Calculated properties

Q: What does r2SCAN+D4 give for NH5P2 (C2/c, monoclinic)?
A: The theoretical energy band gap is 2.33 eV.

Q: What does PBEsol+DMFT at 600 K give for fluorite-type manganese(II) fluoride (double counting: following, kelvin: 600)?
A: The share of the density of states projected onto magnetic ions at the poorer gap edge in dynamical mean-field theory (0 if there is no gap or a wide band sets it) is 0.0 % and the DMFT average long-lived local moment per Mn atom is 4.9 Bohr magnetons.

Task: estimate the r²SCAN result for Li2MoNF5 (P-1, triclinic).
Answer: mass density 3.02 g/cm³, energy relative to the most stable decomposition products 45 meV/atom and cohesive energy of the solid 4.55 eV atom⁻¹

Q: What does r2SCAN+D4 give for (CH3N2S)(SCN) (P1, triclinic)?
A: The formation energy from the elements is 0.14 eV atom⁻¹.

Task: estimate the r²SCAN result for Ti5AlSb2 (I4/mcm).
Answer: formation energy from the elements -0.57 eV atom⁻¹

Q: What does r2SCAN+rVV10 give for CsLaI3 (P6_3/mmc, hexagonal)?
A: The cell volume per atom is 46.6 Å3/atom.

Task: estimate the HSE06 result for K7As3 (P-6m2, hexagonal).
Answer: theoretical direct band gap 0.13 eV, mass density 2.33 g/cm³ and energy relative to the most stable decomposition products 58 meV/atom

Task: estimate the r2SCAN+rVV10 result for lutetium oxychloride (LuOCl) (R-3m, rhombohedral).
Answer: formation energy from the elements -3.45 eV atom⁻¹
As measured, it has a formation enthalpy of -981 kJ/mol (powder, 298 K, oxide melt drop solution calorimetry).

Task: estimate the r2SCAN+rVV10 result for barium hexathiohypodiphosphate (Ba2P2S6) (P2_1/c, monoclinic).
Answer: decomposition energy for release of solid S 1.06 eV per S atom and mass of sulfur liberated in step 1 relative to initial sample mass 24.2 %

Task: estimate the r2SCANh result for PtSiS (P21).
Answer: theoretical energy band gap 1.63 eV

Task: estimate the PBE+U result for NaMnO2 (Pmmn).
Answer: maximum magnetic moment on an individual atom 3.36 Bohr magnetons, volume magnetization μ0M 0.00 T and E(lowest non-FM order) − E(FM) -57 meV per magnetic atom
As measured, NaMnO2 (C2/m) has an ordered moment of 2.92 μB (for Mn).

Q: What does HSE06 give for Li4BeN2 (R-3m, rhombohedral)?
A: The theoretical energy band gap is 3.04 eV.

Q: What does r2SCAN+rVV10 give for PbAs2O6 (P-31m, trigonal)?
A: The mass density is 6.64 g/cm³, the energy relative to the most stable decomposition products is -75 meV/atom and the cohesive energy of the solid is 4.38 eV atom⁻¹.
When it is measured, the density is 6.42 g/cm³ (288 K).

Task: estimate the r²SCAN result for BaCdSi (P63/mmc).
Answer: formation energy from the elements -0.44 eV atom⁻¹

Task: estimate the r²SCAN result for PdPtCuGa (I-4m2).
Answer: shear modulus 65 GPa and E-modulus 176 GPa

Task: estimate the PBE result for LaZn4 (Cmcm, orthorhombic).
Answer: cell volume per atom 19.9 Å3/atom
In the lab, it shows a volume of 20.01 Å³/atom (296 K, diffraction).